Calculated properties

We ran PBEsol on P substituting for N in Ba3FeN3 (P63/m) (1 in 12) and found that its cell parameter along the c axis is 5.585 angstrom, its average distance from the dopant atom to the nearest neighboring atom is 2.090 angstrom and its per-atom volume change ΔV/V0 is 4.795 %.
When Cd substituting for Al in Ca2Zn3Ga4Al (P-4m2) (1 in 4) is calculated with r2SCAN (remark: doubtful: two programs disagree under PBEsol), the cell parameter along the c axis is 11.16 angstrom.
We ran r2SCAN on orthorhombic InGeGaTe₃ (No. 42) and found that its cell parameter along the c axis is 19.07 angstrom, its D_calc is 6.284 g/cm³, its average nearest-neighbour interatomic distance is 2.870 angstrom and its average distance d_avg from Ge to the 5 nearest atoms is 2.945 angstrom.
When substitutional O on the N site (site 2 of 6) in trigonal Zr₄TiNbN₆ (No. 156) (substitution level 1/24) is calculated with r2SCAN (remark: doubtful: the cells may differ in a second way, such as a distortion that only some of them made, so their differences needn't come from the stated change), the cell parameter along the c axis is 15.63 angstrom.
When trigonal nickel perrhenate (No. 164) is calculated with r2SCAN+rVV10 (remark: doubtful), the cell parameter along the c axis is 5.979 angstrom. Measurements on it find c = 6.141 Å (single crystal, 295 K, single-crystal X-ray diffraction).
When substitutional Sb on the Nb site (7-fold site) in tetragonal Nb₅Te₄ (No. 87) (substitution level 1/15) is calculated with PBEsol, the cell parameter along the c axis is 3.914 angstrom, the mean dopant–neighbour distance over the 7 closest atoms is 2.910 angstrom and the per-atom volume change ΔV/V0 is 5.571 %.
We ran r2SCAN on Ta substituting for Sn in Sn2TiO4 (P42/mbc) (1 in 8) and found that its cell parameter along the c axis is 5.936 angstrom, its mean dopant–neighbour distance over the 3 closest atoms is 1.874 angstrom and its per-atom volume change ΔV/V0 is -3.557 %.
We ran r2SCAN on Ge substituting for In in MgIn2Bi (P4/mmm) (1 in 16) (remark: doubtful: this method may have relaxed the cell to another structure than the given one) and found that its cell parameter along the c axis is 5.574 angstrom, its mean dopant–neighbour distance over the 12 closest atoms is 3.283 angstrom and its per-atom volume change ΔV/V0 is -0.642 %.
When substitutional S on the F site (site 2 of 4) in tetragonal barium tetrafluorobromate (No. 82) (substitution level 1/32) is calculated with PBEsol, the cell parameter along the c axis is 7.896 angstrom, the average distance from the dopant atom to the nearest neighboring atom is 2.138 angstrom and the per-atom volume change ΔV/V0 is 2.750 %.
When Pb substituting for Si in alpha-quartz SiO2 (P3221) (1 in 9) is calculated with HSE06, the cell parameter along the c axis is 5.542 angstrom, the mean dopant–neighbour distance over the 4 closest atoms is 2.008 angstrom and the per-atom volume change ΔV/V0 is 5.011 %.
We ran r2SCAN+D3(BJ) on substitutional Be on the Te site in trigonal InSiTe₃ (No. 162) (substitution level 1/18) and found that its cell parameter along the c axis is 7.164 angstrom, its average distance from the dopant atom to the nearest neighboring atom is 2.233 angstrom and its per-atom volume change ΔV/V0 is -0.729 %.
When orthorhombic La₅Rh₂Bi (No. 69) is calculated with r2SCAN, the cell parameter along the c axis is 14.07 angstrom.
We ran r2SCAN on substitutional Sn on the Pb site in rhombohedral K₂H₆PbO₆ (No. 148) (substitution level 1/4) (remark: doubtful) and found that its cell parameter along the c axis is 12.77 angstrom.
We ran HSE06 on substitutional Y on the Ca site in β-CaB₂H₈ (No. 84) (substitution level 1/4) and found that its cell parameter along the c axis is 4.310 angstrom and its mean dopant–neighbour distance over the 20 closest atoms is 2.665 angstrom.
We ran r2SCAN on substitutional Sb on the Sn site (next to 3 Se and 3 Te) in trigonal PbSn₂Se₂Te (No. 156) (substitution level 1/8) (remark: doubtful: the cells may differ in a second way, such as a distortion that only some of them made, so their differences needn't come from the stated change) and found that its cell parameter along the c axis is 10.79 angstrom and its mean dopant–neighbour distance over the 6 closest atoms is 3.088 angstrom.
When substitutional Bi on the Ge site (next to 6 Se) in trigonal SnGeSSe₃ (No. 156) (substitution level 1/6) is calculated with r2SCAN+D3(BJ) (remark: doubtful), the cell parameter along the c axis is 24.54 angstrom.
When tetragonal HfNi₄Ga₃ (No. 123) is calculated with r2SCAN (remark: doubtful: two programs disagree under PBEsol), the cell parameter along the c axis is 5.933 angstrom.
When substitutional Nb on the Te site (site 1 of 2) in tetragonal YAgTe₂O₈ (No. 82) (substitution level 1/8) is calculated with r2SCAN (remark: doubtful), the cell parameter along the c axis is 11.37 angstrom.
We ran r2SCAN on substitutional B on the Cu site in stannite Cu₂CdSiTe₄ (No. 121) (substitution level 1/8) (remark: doubtful: two programs disagree under PBEsol) and found that its cell parameter along the c axis is 11.95 angstrom.
When substitutional Ge on the O site in 2H-barium nickelate (No. 194) (substitution level 1/18) is calculated with r2SCAN, the cell parameter along the c axis is 4.994 angstrom, the mean dopant–neighbour distance over the 2 closest atoms is 1.775 angstrom and the per-atom volume change ΔV/V0 is 3.568 %.
When tetragonal Li₂AgPSe₄ (No. 121) is calculated with HSE06 (remark: doubtful: two programs disagree under PBEsol), the cell parameter along the c axis is 10.73 angstrom.
When Ag5Cu2 (C2/m) is calculated with PBEsol, the cell parameter along the c axis is 15.74 angstrom, the D_calc is 10.36 g/cm³, the average nearest-neighbour interatomic distance is 2.672 angstrom and the average distance d_avg from Cu to the 12 nearest atoms is 2.690 angstrom.
We ran r2SCAN on substitutional Au on the Pt site in tetragonal CoPtNiAl₃ (No. 123) (substitution level 1/8) (remark: doubtful: the cells may differ in a second way, such as a distortion that only some of them made, so their differences needn't come from the stated change) and found that its cell parameter along the c axis is 18.82 angstrom, its mean dopant–neighbour distance over the 14 closest atoms is 2.853 angstrom and its per-atom volume change ΔV/V0 is 0.853 %.
When substitutional Sc on the Ca site in trigonal Ca₃AuSn₃Ge₂ (No. 157) (substitution level 1/9) is calculated with r2SCAN, the cell parameter along the c axis is 4.407 angstrom, the mean dopant–neighbour distance over the 11 closest atoms is 3.278 angstrom and the per-atom volume change ΔV/V0 is -0.990 %.
When substitutional Sn on the As site (8-fold site) in tetragonal YbCuAs₂ (No. 129) (substitution level 1/16) is calculated with r2SCAN, the cell parameter along the c axis is 9.751 angstrom and the per-atom volume change ΔV/V0 is 1.413 %.
When Ru substituting for Ir in FeIr4Co3 (C2/m) (1 in 16) is calculated with r2SCAN (remark: doubtful: the cells may be in different spin or electronic states, so their differences needn't come from the stated change), the cell parameter along the c axis is 7.709 angstrom and the per-atom volume change ΔV/V0 is -0.989 %.
We ran HSE06 on β-cristobalite-type germania (No. 122) and found that its cell parameter along the c axis is 7.579 angstrom and its D_calc is 3.492 g/cm³. Measurements on GeO2 (tetragonal, P42/mnm) find a density of 6.24 g/cm³.
When substitutional Al on the O site in trigonal SrRu₂O₆ (No. 162) (dopant: Al, 5.56%) is calculated with r2SCAN, the cell parameter along the c axis is 5.093 angstrom, the mean dopant–neighbour distance over the 2 closest atoms is 1.751 angstrom and the per-atom volume change ΔV/V0 is -0.188 %.
We ran HSE06 on Se substituting for O (next to 2 Ti) in Ruddlesden-Popper Sr2TiO4 (I4/mmm) (1 in 20) and found that its cell parameter along the c axis is 12.53 angstrom, its mean dopant–neighbour distance over the 2 closest atoms is 2.408 angstrom and its per-atom volume change ΔV/V0 is 6.577 %.
When substitutional Sb on the Te site (site 1 of 4) in trigonal Mo₄S₃SeTe₄ (No. 156) (substitution level 1/12) is calculated with r2SCAN+rVV10 (remark: doubtful: two programs disagree under rev-vdW-DF2), the cell parameter along the c axis is 26.96 angstrom.
We ran HSE06 on substitutional Al on the Bi site in tetragonal zircon BVO (No. 141) (substitution level 1/6) and found that its cell parameter along the c axis is 6.312 angstrom and its per-atom volume change ΔV/V0 is 3.301 %.
When substitutional Si on the C site in tetragonal HgZnC₄N₄Se₄ (No. 82) (substitution level 1/8) is calculated with r2SCAN, the cell parameter along the c axis is 4.929 angstrom, the average distance from the dopant atom to the nearest neighboring atom is 1.570 angstrom and the per-atom volume change ΔV/V0 is 3.550 %.